## CdSn (Pm-3m, cubic)
LDA+SOC results
remark: doubtful
mean carrier speed at the Fermi energy: 11.64 10⁵ m/s

## InAlS2 (C2/c, monoclinic), in the InAlSe2 lattice
SG4 results
theoretical Eg^dir: 0.675 eV

## Li3NbSe2Te2 (Cmm2)
DFT-HSE06 results
formation energy per atom: -0.98 eV atom⁻¹

## MgWS4 (P2/c, monoclinic), under biaxial strain of -4.5% in the (100) plane
PET-MAD-S 1.6 (machine-learned potential) results
remark: without LO-TO splitting
highest phonon wavenumber at q = 0 (without LO–TO splitting): 474 cm⁻¹

## B2Cl3I3 (Pm, monoclinic), under 4.5 GPa
r2SCAN+D3(BJ) results
V/N: 25.5 Å³ per atom

## RbInSbH (P3m1, trigonal)
HSEsol results
theoretical E_gap: 1.17 eV

## KTlGeCl6 (F-43m, cubic), in the CsKGeCl6 lattice
LDA+SOC results
theoretical Eg^dir: 1.663 eV

## FrKI2 (R-3m, rhombohedral), under biaxial strain of -3% in the (0001) plane
vdW-DF-cx results
E_strained − E_unstrained: 3.227 meV/atom
direction-averaged in-plane stress σip (positive for tension): -0.339 GPa

## CaLaRu2Sn2 (P4mm, tetragonal), under biaxial strain of +1.5% in the (001) plane
DFT-r2SCAN results
unit-cell parameter a: 4.661 Å
c-axis length: 6.913 Å
density: 6.841 g/cm³
mean nearest-neighbor separation: 2.834 Å
minimum first-shell distance around Ru: 2.704 Å
longest center-to-vertex distance in the Ru coordination polyhedron: 2.705 Å

## BaCu2GaS4 (I-42m, tetragonal)
PET-OMAD-S (machine-learned potential) results
V/N: 20.5 Å³ per atom

## Ca2SnGeSe4 (P2/m, monoclinic)
B3LYP results
remark: without LO-TO splitting
highest phonon wavenumber at q = 0 (without LO–TO splitting): 209 cm⁻¹

## Li2AcBSe3S (Cm, monoclinic)
PBEsol+SOC results
remark: doubtful: it includes the strain energy of another functional's geometry
formation energy per atom: -1.20 eV atom⁻¹

## MnCoAl (P4/nmm)
WC results
magnetic moment: 0.50 μB per atom

## Li5Pd (P-62m, hexagonal)
optB88-vdW results
remark: without LO-TO splitting
highest phonon wavenumber at q = 0 (without LO–TO splitting): 442 cm⁻¹

## IrRh3In4 (Im-3m, cubic)
DFT-r2SCAN results
V/N: 16.5 Å³ per atom

## CrMn2Ni (Fm-3m, cubic), under biaxial strain of +2.4% in the (001) plane
DFT (LDA) results
remark: doubtful
electronic density of states near the Fermi level (within about 0.2 eV): 1.377 states/eV per atom
mean carrier speed at the Fermi energy: 1.833 10⁵ m/s
spin polarisation near the Fermi level: -41.71 %
largest on-site spin moment: 1.882 μB
E_strained − E_unstrained: 6.670 meV/atom
direction-averaged in-plane stress σip (positive for tension): 4.797 GPa

## ZnAl2Se4 (I-42m, tetragonal)
DFT-HSE06 results
theoretical E_gap: 3.12 eV
measured: ZnAl2Se4 (I-4): band gap = 3.52 eV (13 K, optical energy gap)

## CdCo2P2 (I4/mmm, tetragonal), under biaxial strain of +0.75% in the (100) plane
PBEsol+DMFT results
theoretical E_gap: 0.00 eV

## AgIO3 (R3m, rhombohedral)
DFT-r2SCAN results
remark: doubtful: two programs disagree under PBEsol
formation energy per atom: -0.24 eV atom⁻¹
measured: AgIO3 (Pca21): formation enthalpy = -42.02 kcal/mol (298 K)

## HfNb2CN2 (I4mm, tetragonal)
HSE12s+SOC results
electronic density of states near the Fermi level (within about 0.2 eV): 0.243 states/eV per atom

## beta-SnTe, under biaxial strain of +1% in the (111) plane
DFT-PBEsol results
E_strained − E_unstrained: 1.162 meV/atom
direction-averaged in-plane stress σip (positive for tension): 0.680 GPa

## FeNiZn2 (P4/mmm, tetragonal)
DFT-r2SCAN results
lowest zone-center optical phonon frequency (negative if imaginary): 137.8 cm⁻¹

## TiWCN (Amm2, orthorhombic)
DFT-PBEsol results
electronic density of states near the Fermi level (within about 0.2 eV): 0.575 states/eV per atom
spin polarisation near the Fermi level: 17.50 %
shear modulus (VRH average): 209.5 GPa
polycrystalline Young's modulus (Hill): 516.6 GPa
largest on-site spin moment: 0.132 μB
Poisson's ratio νH in the Hill approximation: 0.233

## InGa5ScP7 (R3m, rhombohedral)
DFT-r2SCAN results
remark: doubtful
average electron effective mass: 3.64 m_0